With revPBE, we obtain for InAlSb2 (P-4m2) (+1% biaxial strain in the (110) plane) a CBM effective mass of 0.04 m0.
With GLLB-SC, we obtain for Ga$_{3}$AlPAs$_{3}$ (Amm2, #38) (uniaxially strained by -1.6% along [010]) a CBM effective mass of 0.08 m0.
Calculations on chromium(III) oxide (R-3c, #167) (+2.25% strain along [11-20], no Poisson relaxation) with PBEsol (remark: doubtful: the k-points may have missed a band edge, or a crossing of bands) yield a CBM effective mass of 1.81 m0.
With PBE, we obtain for Ag2LiCl2Br (P3m1) (-1.5% biaxial strain in the (0001) plane) a CBM effective mass of 0.31 m0.
With PBEsol, we obtain for GeSi$_{5}$C$_{6}$ (P3m1, #156) (keeping the SnSi$_{5}$C$_{6}$ lattice) a CBM effective mass of 0.44 m0.
With PBEsol, we obtain for baddeleyite titanium dioxide a CBM effective mass of 1.83 m0. Measurements on TiO2 (anatase, I41/amd) find an electron mass of 1 m_e (smallest effective mass, slightly oxygen-deficient).
With LDA, we obtain for zinc telluride (R3m, #160) a CBM effective mass of 0.08 m0. Experimentally, ZnTe (F-43m) has an electron mass of 0.13 m_e.
Calculations on marcasite-type ruthenium diarsenide (uniaxially strained by -0.75% along [010]) with PBE+SOC yield a CBM effective mass of 0.78 m0.
With PBE+D3(BJ), we obtain for GaAl$_{2}$PAs$_{2}$ (I-4m2, #119) (remark: doubtful) a CBM effective mass of 0.16 m0.
Calculations on ordered Sn$_{0.5}$Ge$_{0.5}$N (Ima2, #46) ((001) biaxial strain, ε$_{∥}$ = +1%, ε$_{⊥}$ = 0) with PBE (remark: doubtful: the differences between the cells may be largely numerical noise or rounding) yield a CBM effective mass of 0.28 m0.
With LDA, we obtain for a sheet of Ga4TeSe2S a CBM effective mass of 0.21 m0.
Calculations on ordered Mg$_{0.2}$Zn$_{0.8}$O (Cm, #8) with LDA yield a CBM effective mass of 0.19 m0.
With LAK, we obtain for tin monoxide (Pmn2$_{1}$, #31) (-2% equibiaxial strain in (010)) a CBM effective mass of 0.33 m0.
With LDA (VWN), we obtain for Cd$_{2}$ZnF$_{6}$ (P-3m1, #164) a CBM effective mass of 0.37 m0.
Calculations on CuGaCl$_{4}$ (P2/m, #10) with r²SCAN (remark: doubtful) yield a CBM effective mass of 0.69 m0.
Calculations on Li$_{6}$F$_{5}$Br (P2/m, #10) (4 GPa) with LDA yield a CBM effective mass of 0.78 m0.
Calculations on Ti2SnO6 (C2) with r²SCAN yield a CBM effective mass of 1.87 m0.
With r²SCAN, we obtain for LaYLu$_{2}$O$_{6}$ (P4/mmm, #123) a CBM effective mass of 0.77 m0.
Calculations on AlBAs$_{2}$ (I2$_{1}$2$_{1}$2$_{1}$, #24) (uniaxially strained by -3% along [001]) with PBEsol yield a CBM effective mass of 0.35 m0.
With revPBE+D3(BJ), we obtain for a 2D sheet of Bi$_{5}$SbSeTe$_{8}$ a CBM effective mass of 0.10 m0.
With PBEsol, we obtain for ordered GeS$_{0.5}$Te$_{0.5}$ (Cm, #8) (+1% equibiaxial strain in (001)) a CBM effective mass of 0.14 m0.
With rSCAN, we obtain for tetragonal K2SnCl6 (P4/mnc) (+3% uniaxial strain along [001], other dimensions held) a CBM effective mass of 0.69 m0.
Calculations on ZnSc2O4 (Fd-3m) with LDA yield a CBM effective mass of 0.44 m0.
With PBEsol, we obtain for BaSrTiZrO$_{6}$ (F-43m, #216) (-2.4% equibiaxial strain in (001)) a CBM effective mass of 0.56 m0.